{"compound": "Ni₅Lu", "space_group": "No. 191", "method": "revTPSS", "density of states within about 0.2 eV of the Fermi energy [states/eV per atom]": 0.890, "spin polarization P close to the Fermi level [%]": -31.83, "largest on-site spin moment [μB]": 0.382}
{"compound": "InP", "space_group": "No. 194", "method": "PBEsol", "density of states within about 0.2 eV of the Fermi energy [states/eV per atom]": 0.361, "avg. Fermi velocity v_F [10⁵ m/s]": 6.834, "relative energy vs. the wurtzite polymorph [meV atom⁻¹]": 245.0}
{"compound": "L12 PdNi₃", "method": "r²SCAN+rVV10", "density of states within about 0.2 eV of the Fermi energy [states/eV per atom]": 1.230, "spin polarization P close to the Fermi level [%]": -80.71, "largest on-site spin moment [μB]": 0.792}
{"compound": "PdPtGeSi", "space_group": "No. 31", "system": "+1% uniaxial strain along [001]", "method": "PBEsol", "density of states within about 0.2 eV of the Fermi energy [states/eV per atom]": 0.263, "strain energy [meV atom⁻¹]": 0.753, "uniaxial stress (tension positive) [GPa]": 1.458}
{"compound": "Fe2Pt3Ni3", "space_group": "Cmmm", "method": "r2SCAN", "density of states within about 0.2 eV of the Fermi energy [states/eV per atom]": 0.525, "spin polarization P close to the Fermi level [%]": -53.68, "largest on-site spin moment [μB]": 3.549}
{"compound": "PtNi3GeSi3", "space_group": "Pm", "system": "+1.5% shear strain between [010] and [100]", "method": "LDA", "density of states within about 0.2 eV of the Fermi energy [states/eV per atom]": 0.296, "strain energy [meV atom⁻¹]": 1.037, "shear stress σ_s [GPa]": 1.746}
{"compound": "ordered Zr₀.₅Ti₀.₅Se₂", "space_group": "No. 119", "system": "+1.5% uniaxial strain along [100]", "method": "PBE", "remark": "doubtful", "density of states within about 0.2 eV of the Fermi energy [states/eV per atom]": 0.228}
{"compound": "MoSnS₂Se₂", "space_group": "No. 156", "method": "rVV10", "density of states within about 0.2 eV of the Fermi energy [states/eV per atom]": 0.284}
{"compound": "Ru2PAs", "space_group": "Pmc21", "system": "+4.5% shear strain between [010] and [001]", "method": "TPSS", "density of states within about 0.2 eV of the Fermi energy [states/eV per atom]": 0.537}
{"compound": "Ni₃Co₃RuFe", "space_group": "No. 115", "system": "+1% uniaxial strain along [100]", "method": "PBE", "density of states within about 0.2 eV of the Fermi energy [states/eV per atom]": 1.166, "spin polarization P close to the Fermi level [%]": -17.88, "largest on-site spin moment [μB]": 2.745, "strain energy [meV atom⁻¹]": 0.471, "uniaxial stress (tension positive) [GPa]": 1.502}
{"compound": "VW", "space_group": "R-3m", "method": "r2SCAN", "density of states within about 0.2 eV of the Fermi energy [states/eV per atom]": 1.003, "avg. Fermi velocity v_F [10⁵ m/s]": 4.811}
{"compound": "fcc Co", "method": "PBE", "density of states within about 0.2 eV of the Fermi energy [states/eV per atom]": 1.179, "avg. Fermi velocity v_F [10⁵ m/s]": 3.720, "spin polarization P close to the Fermi level [%]": -73.59, "G_VRH [GPa]": 102.5, "E_VRH [GPa]": 265.2, "c11 [GPa]": 293.9, "measured": "Young's modulus 199.7 GPa (β (fcc), 298 K), C11 225 GPa (298 K); Co (P63/mmc): shear modulus 79 GPa"}